Calculated properties

Task: estimate the PET-OMat-S (machine-learned potential) result for Mn3HgSTe3 (space group P3m1, No. 156).
Answer: bulk modulus B 34 GPa

Task: estimate the PET-OMAD-S (machine-learned potential) result for hexagonal tungsten bronze NaW3O9 (space group P6/mmm, No. 191).
Answer: V/N 13.9 A^3/atom

Q: What does DFT (PBE) give for TiTaC2 (space group R3m, No. 160) (+2% biaxial strain in the (0001) plane, other dimensions held)?
A: The computed E_gap is 0.00 eV.

Task: estimate the PET-OMAD-S+D3(BJ) (machine-learned potential) result for ordered In0.25Ga0.75As (space group P-43m, No. 215) (+2.4% biaxial strain in the (001) plane).
Answer: V/N 23.8 A^3/atom

Task: estimate the r2SCAN meta-GGA result for ZnReN2 (space group P63/mmc).
Answer: formation energy per atom 0.09 eV/atom

Q: What does WC give for TiSnS4 (space group P3m1, No. 156) (remark: doubtful: it includes the strain energy of another functional's geometry)?
A: The formation energy per atom is -0.89 eV/atom.

Task: estimate the DFT (PBEsol) result for a 2D sheet of ordered GeS0.5Se0.5.
Answer: CBM depth below vacuum 3.38 eV

Task: estimate the MACE-MPA-0 (machine-learned potential) result for Cd4Hg2S3Se3 (space group P-3m1).
Answer: formation energy per atom -0.31 eV/atom

Q: What does WC give for PdAg2ZnAl4 (space group Amm2, No. 38) (+1.6% biaxial strain in the (010) plane, other dimensions held) (remark: doubtful)?
A: The strain-induced change in total energy is 6.326 meV/atom.

Task: estimate the DFT (PBEsol) result for Mn5Fe5B4Si2 (space group Cm, No. 8) (-2% biaxial strain in the (001) plane).
Answer: magnetic moment 0.95 μB/atom

Q: What does MACE-MPA-0 (machine-learned potential) give for HfZr2TiSi4 (space group Pm, No. 6) (+1.6% biaxial strain in the (100) plane)?
A: The strain-induced change in total energy is 8.832 meV/atom and the ⟨σ_∥⟩ (tension positive) is 5.027 GPa.

Q: What does HSE06 hybrid DFT give for CdZn3S2Se2 (space group R3m, No. 160) (-1.2% biaxial strain in the (11-20) plane)?
A: The computed minimum direct band gap is 2.411 eV.

Task: estimate the SevenNet-0 (machine-learned potential) result for W3Mo2C5 (space group Cm) (+0.75% biaxial strain in the (100) plane).
Answer: strain-induced change in total energy 1.967 meV/atom and ⟨σ_∥⟩ (tension positive) 3.960 GPa

Task: estimate the EAM (force field) result for CoCu (space group P63/mmc).
Answer: Hill shear modulus 65.64 GPa, isotropic Young's modulus in the Voigt–Reuss–Hill (VRH) scheme 171.9 GPa, elastic stiffness constant C11 239.2 GPa, elastic stiffness constant C12 123.8 GPa, elastic stiffness constant C13 84.03 GPa and elastic stiffness constant C33 290.9 GPa

Q: What does DFT (PBEsol) give for TaMo3 (space group R-3m)?
A: The ρ_calc is 12.28 g/cm3, the average nearest-neighbor distance is 2.736 Å, the a-axis lattice constant is 8.928 Å, the lattice constant c is 2.755 Å and the mean distance between the tantalum site and the 8 closest atoms is 2.741 Å.

Task: estimate the PBE+U result for Cr3BTeO9 (space group P63, No. 173).
Answer: a-axis lattice constant 8.381 Å and lattice constant c 4.758 Å

Task: estimate the DFT-LDA result for FePtNi6 (space group P4/mmm, No. 123) (+3.38% shear strain between [100] and [001]).
Answer: electronic DOS in a window of about ±0.2 eV centered on the Fermi energy 1.343 states/eV per atom, spin polarization near E_F -52.96 % and largest single-site spin moment (m_max) 2.699 μ_B

Task: estimate the LAK result for FePtPd6 (space group P4/mmm, No. 123).
Answer: magnetic moment 0.71 μB/atom

As measured, GaAl2N3 (alloy, P63mc) has a band gap of 4.87 eV (film, optical transmittance and reflectance).
Task: estimate the HSE06@PBE result for GaAl2N3 (space group P3m1, No. 156) (-0.5% biaxial strain in the (0001) plane).
Answer: computed minimum direct band gap 4.106 eV

Q: What does DFT (PBE) give for Hf3Co4Pb4 (space group Immm, No. 71)?
A: The magnetic moment is 0.00 μB/atom.

Task: estimate the HSEsol result for a 2D sheet of GaS (gallium(II) sulfide) (+4.8% biaxial strain in its plane).
Answer: computed E_gap 2.14 eV

Q: What does r2SCAN meta-GGA give for CsCu2Cl3 (space group Cmcm, No. 63) (-0.8% biaxial strain in the (001) plane)?
A: The average electron effective mass is 0.42 mₑ.

Q: What does DFT (PBEsol) give for In2GaPAs2 (space group Cm, No. 8) (-1% uniaxial strain along [001])?
A: The V/N is 25.2 A^3/atom.

Q: What does GFN1-xTB (tight binding) give for RuO2 (space group I41/amd)?
A: The E − E_rutile is 172.9 meV/atom.

Task: estimate the DFT (PBEsol) result for a sheet of WSeTe (remark: doubtful).
Answer: CBM depth below vacuum 3.20 eV

Task: estimate the PET-MAD-S 1.6 (machine-learned potential) result for MgCdZn2S4 (space group Pm, No. 6) (remark: without LO-TO splitting).
Answer: ω_max(Γ) 360 cm⁻¹

When Ta2O5 (Pmmm) at ambient pressure is measured, the volume is 12.73 Å³/atom (diffraction).
Task: estimate the DFT (PBEsol) result for Ta2O5 (space group I4/mmm) (at 2.5 GPa).
Answer: V/N 18.6 A^3/atom

Q: What does r²SCAN+SOC give for YSc2GaN4 (space group I4/mmm, No. 139)?
A: The computed minimum direct band gap is 0.880 eV.

Task: estimate the MS2 result for Cs2SnBr3I3 (space group Fmm2, No. 42) (remark: doubtful).
Answer: m_h* (harmonic average over directions) 0.741 mₑ

When unstrained SrPd2As2 (I4/mmm) is measured, a = 4.383, c = 10.179 Å.
Task: estimate the r2SCAN meta-GGA result for SrPd2As2 (space group I4/mmm, No. 139) (+2% biaxial strain in the (001) plane).
Answer: a-axis lattice constant 4.483 Å, lattice constant c 10.12 Å, ρ_calc 7.355 g/cm3, average nearest-neighbor distance 2.725 Å, minimum first-shell distance around As 2.554 Å and d_max from As to its first coordination shell 2.568 Å

Q: What does optB88-vdW give for ordered GaSe0.5S0.5 (space group P-6m2, No. 187) (+2% uniaxial strain along [1-100], other dimensions held)?
A: The m_h* (harmonic average over directions) is 0.255 mₑ.

In the lab, unstrained SiC (27-layer polytype, R3m) shows a volume of 10.34 Å³/atom (diffraction).
Task: estimate the PET-OMAD-S (machine-learned potential) result for 27R-silicon carbide (+0.75% uniaxial strain along [1-100]).
Answer: V/N 10.4 A^3/atom